## GaAs5 (Cc)
rev-vdW-DF2 results
length of lattice vector a: 9.674 Å
lattice constant b: 11.28 Å
cell parameter along the c axis: 5.788 Å
theoretical density: 5.200 g/cm^3
mean nearest-neighbor separation: 2.487 Å
interaxial angle β in the conventional cell: 116.0 deg

## SrNbNO2 (Ima2), under an applied pressure of 15 GPa
HSE results
length of lattice vector a: 7.852 Å
lattice constant b: 5.584 Å
cell parameter along the c axis: 5.591 Å
theoretical density: 6.138 g/cm^3
mean nearest-neighbor separation: 2.018 Å
shortest center-to-vertex distance in the O coordination polyhedron: 1.953 Å

## MgLa4Ag2Zn (R-3m), under uniaxial strain of +0.5% in the [0001] direction
r²SCAN results
length of lattice vector a: 5.432 Å
cell parameter along the c axis: 26.66 Å
theoretical density: 6.294 g/cm^3
mean nearest-neighbor separation: 3.209 Å
shortest center-to-vertex distance in the Mg coordination polyhedron: 3.403 Å
maximum first-shell bond length around magnesium: 3.675 Å

## weberite-type Ag2Te2O7, (001) in-plane biaxial strain of -1.5%
r²SCAN results
length of lattice vector a: 7.182 Å
lattice constant b: 10.06 Å
cell parameter along the c axis: 7.723 Å
theoretical density: 6.937 g/cm^3
mean nearest-neighbor separation: 1.990 Å
shortest center-to-vertex distance in the Ag coordination polyhedron: 2.392 Å
lab value: Ag2Te2O7 (Imma): a = 7.266, b = 10.143, c = 7.602 Å (on the paper's own axes)

## CuAuAl2Se4 (I-4), at 2 GPa
HSE results
length of lattice vector a: 5.702 Å
cell parameter along the c axis: 11.02 Å
theoretical density: 5.841 g/cm^3
mean nearest-neighbor separation: 2.412 Å
shortest center-to-vertex distance in the Au coordination polyhedron: 2.580 Å
maximum first-shell bond length around gold: 2.580 Å

## N3Cl (Cmc2_1), under an applied pressure of 2 GPa
HSE06+D3 results
length of lattice vector a: 5.484 Å
lattice constant b: 11.38 Å
cell parameter along the c axis: 4.016 Å
theoretical density: 2.053 g/cm^3
mean nearest-neighbor separation: 1.303 Å
shortest center-to-vertex distance in the Cl coordination polyhedron: 1.716 Å

## SnGe4Se3Te2 (I4mm), (110) in-plane biaxial strain of +2%
r²SCAN results
length of lattice vector a: 4.187 Å
cell parameter along the c axis: 30.70 Å
theoretical density: 5.563 g/cm^3
mean nearest-neighbor separation: 2.680 Å
shortest center-to-vertex distance in the Ge coordination polyhedron: 2.539 Å
maximum first-shell bond length around germanium: 3.492 Å

## C12H12Br4CuN2 (P-1), at 4 GPa
r²SCAN+D3(BJ) results
length of lattice vector a: 6.107 Å
lattice constant b: 7.352 Å
cell parameter along the c axis: 7.869 Å
theoretical density: 2.949 g/cm^3
mean nearest-neighbor separation: 1.302 Å
shortest center-to-vertex distance in the Cu coordination polyhedron: 2.377 Å
lab value: C12H12Br4CuN2 (P-1): a = 6.244, b = 7.459, c = 9.59 Å (single crystal, 120 K, single-crystal X-ray diffraction, on the paper's own axes)

## V2Pt3 (Immm), at 4.5 GPa
r²SCAN results
length of lattice vector a: 2.696 Å
lattice constant b: 3.807 Å
cell parameter along the c axis: 13.74 Å
theoretical density: 16.19 g/cm^3
mean nearest-neighbor separation: 2.651 Å
shortest center-to-vertex distance in the Pt coordination polyhedron: 2.645 Å

## Ca2CuGa3Al4 (P-4m2)
r²SCAN results
length of lattice vector a: 4.175 Å
cell parameter along the c axis: 11.02 Å
theoretical density: 3.986 g/cm^3
mean nearest-neighbor separation: 2.675 Å

## Gd3SbO3 (C2/m), at 10 GPa
GGA-PBEsol results
remark: not the ground state
length of lattice vector a: 12.69 Å
lattice constant b: 3.838 Å
cell parameter along the c axis: 11.33 Å
theoretical density: 8.866 g/cm^3
mean nearest-neighbor separation: 2.309 Å
shortest center-to-vertex distance in the Gd coordination polyhedron: 2.150 Å
lab value: Gd3SbO3 (C2/m): a = 13.272, b = 3.897, c = 11.878 Å (293 K, X-ray diffraction, on the paper's own axes)

## Cu2ZnGeSTe3 (Cm), (001) in-plane biaxial strain of -2.4%
r²SCAN results
length of lattice vector a: 8.032 Å
lattice constant b: 8.104 Å
cell parameter along the c axis: 7.163 Å
theoretical density: 5.813 g/cm^3
mean nearest-neighbor separation: 2.389 Å
shortest center-to-vertex distance in the Cu coordination polyhedron: 2.258 Å